Simulation summary

Within r²SCAN, AlRu7 (Fm-3m) is found to have a density of states within about 0.2 eV of the Fermi level of 1.122 states/eV per atom. PbSe5Sn4 (I4/m) was studied in r²SCAN, where its lattice constant a equals 9.578 Å, its lattice constant c equals 6.052 Å, its density equals 6.442 g/cm³, its mean distance to the nearest neighbour equals 2.989 Å, its shortest distance from Sn to its first shell of neighbours equals 2.979 Å and its longest distance from Sn to its first shell of neighbours equals 3.043 Å. cubic perovskite F3NiTl (-2% biaxial strain in the (110) plane) was studied in GGA-PBEsol, where its volume equals 13.0 Å³/atom. rock-salt YN (Fm-3m) (+1% uniaxial strain along [001]) was studied in GGA-PBEsol, where its volume equals 14.4 Å³/atom. Measurements on unstrained YN (Fm-3m) find a volume of 14.65 Å³/atom (diffraction). Within MACE-MPA-0 (machine-learned potential), AgAlTe2 (Pna21) is found to have a volume of 31.7 Å³/atom. In the lab, AgAlTe2 (I-42d) shows a volume of 29.31 Å³/atom (diffraction). CuFe2InSe4 (I-42m) was studied in GGA-PBEsol, where its volume equals 22.2 Å³/atom. Within HSE, SrTe4YZn2 (P2/m) is found to have a bulk modulus of 37 GPa. Mo2S4Se2V (P3m1) was studied in HSE06+D3(BJ) (remark: doubtful: it includes the strain energy of another functional's geometry), where its formation energy equals -0.95 eV/atom. Within GGA-PBEsol, Sc4TiSe3 (Cmmm) (remark: not the ground state; without LO-TO splitting) is found to have a highest zone-center phonon frequency of 273 cm-1. Ir3Pd5 (Cmmm) was studied in PET-MAD-S 1.6 (machine-learned potential), where its lowest optical phonon at the zone centre (negative if imaginary) equals 79.87 cm⁻¹. Within PET-OMat-S (machine-learned potential), Hf2IrSi2 (P4/mbm) (+3% shear strain between [100] and [001]) is found to have an energy relative to the unstrained cell of 5.077 meV/atom and a shear stress of 3.326 GPa. KSiN5O2 (P21/c) was studied in GGA-PBEsol, where its mean distance from the Si site to its 3 nearest neighbours equals 1.784 Å. Within r²SCAN0, Cu2ZnSnS4 (CZTS) (I-4) (at 8 GPa) is found to have a theoretical smallest direct gap of 2.606 eV. Within AM05, InMnRh2 (P4/mmm) (spins parallel) is found to have a largest spin moment on one atom of 3.506 μB. Within GGA-PBEsol, AgCu4Ru2 (R3m) (+0.75% biaxial strain in the (0001) plane) is found to have a volume of 13.0 Å³/atom. Within r²SCAN, In2Sn5 (R-3m) is found to have a theoretical band gap of 0.00 eV.